Simulation summary

Ga6N3P2As in Pm, neutral nitrogen vacancy (site 1 of 3), supercell size: 24 atoms by LDA -> mean density of states in a window of roughly ±0.4 eV centred on E_F 0.127 states/eV per atom
Ca2Rh4InSb3 in P-4m2, neutral Rh vacancy (site 2 of 3), 30-atom cell by r2SCAN -> mean radial shift ⟨Δr⟩ of the defect's first neighbours (negative if inward) -0.126 Å, greatest distance moved by any host atom 0.137 Å
TiSi2 in P3_212 by HSE03 -> mean density of states in a window of roughly ±0.4 eV centred on E_F 0.333 states/eV per atom
AuCl in I4_1/amd, lead at the gold position, 1 out of 16 by vdW-DF-cx -> computed largest E_g near the Fermi energy 1.205 eV, computed energy gap between occupied and unoccupied states 0.000 eV
(1 1 0)-oriented CaYAgAl surface in F-43m, d_slab = 10.2 Å by HSE06 -> work function φ 3.25 eV
SrMg2H6 in P4/mmm by GW (G0W0@r2SCAN) -> computed largest E_g near the Fermi energy 4.799 eV, computed energy gap between occupied and unoccupied states 4.799 eV
(0 1 0)-oriented Mo2AsS2 surface in P2_1/m, d_slab = 9.5 Å by r2SCAN -> work function φ 4.53 eV
In3GaAl3N7 in R3m by HSE06 -> computed largest E_g near the Fermi energy 1.611 eV, computed energy gap between occupied and unoccupied states 1.611 eV
Ga6PSb5 in P3m1 by HISS -> computed energy gap between occupied and unoccupied states 0.028 eV
CoAl2 in P4/mmm by LDA -> mean density of states in a window of roughly ±0.4 eV centred on E_F 0.457 states/eV per atom
(1 0 0)-oriented ScPd7Ge2 surface in I4/mmm, d_slab = 6.0 Å by PBEsol -> mean density of states in a window of roughly ±0.2 eV centred on E_F 0.421 states/eV per atom
ferroelectric LiNbO3 in R3c, K substituting for Nb, 12.5% K by r2SCAN+rVV10 -> computed largest E_g near the Fermi energy 1.998 eV, computed energy gap between occupied and unoccupied states 0.000 eV [observed: undoped LiNbO3 (R3c): band gap 4.09 eV (UV absorption edge)]